First-principles data

PET-MAD-S 1.6 (machine-learned potential) predicts that K5AgTe3 (space group P-62m, #189) (remark: without LO-TO splitting) has a maximum zone-center phonon frequency (no LO-TO splitting) of 146 cm^-1.
rev-vdW-DF2 predicts that WMo2ReS8 (space group Pmm2) has a cell volume per atom of 17.8 Å^3/atom.
PBEsol gives PdNiGeSi (space group P4mm) a bulk elastic modulus of 162 GPa.
PET-OMAD-S (machine-learned potential) predicts that CuPt-ordered In0.5Ga0.5As (space group R3m, #160) (biaxial ε∥ = +0.5%, (0001) plane) has a lowest q = 0 optical phonon frequency ν_opt (minus sign if imaginary) of 44.93 cm^-1.
EDIP (force field) predicts that 51R-SiC (biaxial ε∥ = +0.5%, (0001) plane) has a strain energy per atom of 0.816 meV atom⁻¹ and a mean in-plane stress σ∥ (positive = tensile) of 2.513 GPa.
GW (G₀W₀@PBE) gives zinc blende Si0.5Ge0.5 a calculated smallest valence-to-conduction band gap at the same k-point of 2.591 eV.
PBE gives TiN (biaxial ε∥ = +1.5%, (001) plane) a D(E) averaged from about 0.2 eV below to about 0.2 eV above EF of 0.444 states/eV per atom, a Fermi velocity averaged over the Fermi surface of 6.757 10⁵ m/s, a strain energy per atom of 7.801 meV atom⁻¹ and a mean in-plane stress σ∥ (positive = tensile) of 8.775 GPa.
optB88-vdW gives V3PdHg8 (space group P4/mmm) (remark: doubtful: the average over energy may be far from the value at the Fermi level itself, and can even change the other way) a D(E) averaged from about 0.4 eV below to about 0.4 eV above EF of 0.716 states/eV per atom.
r2SCAN predicts that Ag6TiCr2F18 (space group P-3m1) has a net magnetic moment μ of 0.15 μB/atom.
PBEsol predicts that cubic Laves phase LaAl2 (space group Fd-3m) (remark: without LO-TO splitting) has a maximum zone-center phonon frequency (no LO-TO splitting) of 329 cm^-1.
r²SCAN+D3(BJ) gives SbNbS4 (space group I-4) a hole eff. mass (directional harmonic avg.) of 0.519 m0.
PBE gives HfSiC2 (space group P3m1, #156) a c33 of 334.8 GPa, a c44 of 15.26 GPa, a Voigt-Reuss-Hill Poisson ratio ν_VRH of 0.365 and a hole eff. mass (directional harmonic avg.) of 0.851 m0.
r2SCAN predicts that LaLuAl2O6 (space group I-42m, #121) (biaxial ε∥ = +2.4%, (100) plane) has a calculated energy gap of 4.16 eV.
r2SCAN gives Lu2CdS4 (space group Fd-3m) (-1.6% biaxial strain in the (001) plane) a calculated smallest valence-to-conduction band gap at the same k-point of 1.529 eV. When unstrained Lu2CdS4 (Fd-3m) is measured, the band gap is 2.5 eV (powder, 300 K, optical).
GW (G₀W₀@PBE) predicts that cuprite-type Ag2O (remark: doubtful: the k-mesh, or the interpolation on it, may be too coarse) has a calculated energy gap of 1.10 eV. In experiments on Ag2O (Pn-3m), the band gap is 1.4 eV (direct, approximate).
PBE predicts that La3TlC (space group Pm-3m, #221) has a Voigt-Reuss-Hill Poisson ratio ν_VRH of 0.242, a longitudinal sound velocity vl (polycrystalline) of 3.777 km s⁻¹, a polycrystalline shear wave velocity of 2.204 km s⁻¹ and a Debye temperature ΘD from the average sound velocity of 236.1 K.